Simulation summary

Ag₃IS (space group R3, no. 146), As on the S site, 1 in 7
functional: HSE06
computed largest energy gap near the Fermi level: 0.959 eV
computed HOMO-LUMO gap: 0.000 eV
experimental value: undoped Ag3IS (β, Pm-3m): optical gap = 1.11 eV (298 K, annealed, photoacoustic spectroscopy)

tetradymite-type Sb₂SeTe₂
functional: LAK
computed largest energy gap near the Fermi level: 0.282 eV
computed HOMO-LUMO gap: 0.282 eV
experimental value: band gap = 0.34 eV (296 K, optical transmission)

GeS₂ (space group P4₂/nmc, no. 137)
functional: SCAN+rVV10
computed largest energy gap near the Fermi level: 1.427 eV
computed HOMO-LUMO gap: 1.427 eV
experimental value: GeS2 (phase not stated): band gap = 3.4 eV

GaAlPAs (space group P3m1)
functional: mTASK
computed largest energy gap near the Fermi level: 2.182 eV
computed HOMO-LUMO gap: 2.182 eV

Al4AsSb3 (space group I-42m), neutral As-on-Al antisite (site 2 of 2), 32-atom cell
functional: HSE06
computed largest energy gap near the Fermi level: 0.472 eV
computed HOMO-LUMO gap: 0.472 eV

F₃Na (space group R-3m, no. 166)
functional: DSH
computed largest energy gap near the Fermi level: 6.958 eV
computed HOMO-LUMO gap: 6.958 eV

SSb₄Te₅, neutral Te vacancy defect (site 5 of 5) in a sheet, 20-atom cell
functional: HSE06
computed largest energy gap near the Fermi level: 0.431 eV
computed HOMO-LUMO gap: 0.431 eV

AgCu₂PS₄ (space group Pmn2₁, no. 31), Se on the S site (site 1 of 3), 1 in 16
functional: PBEsol
computed largest energy gap near the Fermi level: 0.983 eV
computed HOMO-LUMO gap: 0.983 eV

LiMnO₅P (space group P-1, no. 2), Si on the P site, 1 in 4
functional: HSE06
computed largest energy gap near the Fermi level: 2.346 eV
computed HOMO-LUMO gap: 2.346 eV
total spin magnetic moment of the cell: 1 μ_B
maximum site-projected spin moment: 2.600 μ_B

Ge₃O₈Si (space group C2, no. 5), neutral antisite Si on the Ge sublattice (site 1 of 2), 24-atom cell
functional: HSE06@PBE
computed largest energy gap near the Fermi level: 6.100 eV
computed HOMO-LUMO gap: 6.100 eV

AlGaSb₂ (space group P-4m2, no. 115)
functional: vdW-DF-cx
computed largest energy gap near the Fermi level: 0.580 eV
computed HOMO-LUMO gap: 0.580 eV

As₆GaIn₆Sb (space group Cm, no. 8), Si on the As site (site 2 of 6), 1 in 18
functional: HSE06
computed largest energy gap near the Fermi level: 0.212 eV
computed HOMO-LUMO gap: 0.000 eV